DFT results

Formula, Space group, Theory, Remark, Result, experimental value
Cr3Li7O10, No. 70, r²SCAN, -, maximum magnetic moment on an individual atom 1.65 Bohr magnetons; spontaneous magnetization 0.35 T; FM stabilisation energy against the most favourable competing order 4.8 meV per magnetic atom, -
Fe3Sr3O8, No. 8, r2SCAN+U+rVV10, -, maximum magnetic moment on an individual atom 3.82 Bohr magnetons; spontaneous magnetization 0.27 T; FM stabilisation energy against the most favourable competing order -144 meV per magnetic atom, -
TiMnLa2O6, No. 14, r2SCAN+U, -, maximum magnetic moment on an individual atom 4.18 Bohr magnetons; spontaneous magnetization 0.00 T; FM stabilisation energy against the most favourable competing order -3 meV per magnetic atom, -
Mo3U2Ge4, No. 14, r²SCAN, -, maximum magnetic moment on an individual atom 2.15 Bohr magnetons; spontaneous magnetization 0.32 T; abs(P(E_F)) 20 %; FM stabilisation energy against the most favourable competing order 7 meV per magnetic atom, -
YCrO3, Pnma, r2SCAN+U, -, maximum magnetic moment on an individual atom 2.38 Bohr magnetons; spontaneous magnetization 0.00 T; FM stabilisation energy against the most favourable competing order -25 meV per magnetic atom, "ordered moment 2.45 μB (orthorhombic perovskite, for Cr, 12 K, neutron powder diffraction)"
D03 Co3Fe, -, GGA-PBE, -, maximum magnetic moment on an individual atom 2.68 Bohr magnetons; spontaneous magnetization 2.05 T; abs(P(E_F)) 77 %; FM stabilisation energy against the most favourable competing order 101 meV per magnetic atom, -
Cr3TiV2O12, P1, r2SCAN+U, -, maximum magnetic moment on an individual atom 2.25 Bohr magnetons; spontaneous magnetization 0.52 T; FM stabilisation energy against the most favourable competing order 3 meV per magnetic atom, -
FeLiS2, No. 8, r²SCAN, -, maximum magnetic moment on an individual atom 3.46 Bohr magnetons; spontaneous magnetization 0.00 T; FM stabilisation energy against the most favourable competing order -250 meV per magnetic atom, -
Co3Ba4O9, No. 8, r2SCAN+U, -, maximum magnetic moment on an individual atom 2.91 Bohr magnetons; spontaneous magnetization 0.00 T; FM stabilisation energy against the most favourable competing order -19 meV per magnetic atom, -
CoO, No. 129, r2SCAN+U+rVV10, -, maximum magnetic moment on an individual atom 2.50 Bohr magnetons; spontaneous magnetization 0.00 T; FM stabilisation energy against the most favourable competing order -73 meV per magnetic atom, "CoO (rock salt, Fm-3m): ordered moment 3.8 μB (for Co)"
Ag6V2F9, C2/c, r2SCAN+U, the magnetic order is undecided, maximum magnetic moment on an individual atom 1.48 Bohr magnetons; spontaneous magnetization 0.19 T; abs(P(E_F)) 74 %; FM stabilisation energy against the most favourable competing order 0.0 meV per magnetic atom, -
U3P3S, No. 148, r²SCAN, -, maximum magnetic moment on an individual atom 2.08 Bohr magnetons; spontaneous magnetization 0.56 T; abs(P(E_F)) 100 %; FM stabilisation energy against the most favourable competing order 92 meV per magnetic atom, -
MnNa2KF6, No. 147, r2SCAN+U, the magnetic order is undecided, maximum magnetic moment on an individual atom 4.29 Bohr magnetons; spontaneous magnetization 0.34 T; FM stabilisation energy against the most favourable competing order 1 meV per magnetic atom, -
RuNbO4, Pc, r²SCAN, -, maximum magnetic moment on an individual atom 0.50 Bohr magnetons; spontaneous magnetization 0.00 T; FM stabilisation energy against the most favourable competing order -13.9 meV per magnetic atom, -
MoO(OH)2, Cc, r2SCAN+D4, -, maximum magnetic moment on an individual atom 0.87 Bohr magnetons; spontaneous magnetization 0.00 T; FM stabilisation energy against the most favourable competing order -169 meV per magnetic atom, -
FeKRb2F5, No. 56, r2SCAN+U, the magnetic order is undecided, maximum magnetic moment on an individual atom 3.34 Bohr magnetons; spontaneous magnetization 0.27 T; FM stabilisation energy against the most favourable competing order 0.0 meV per magnetic atom, -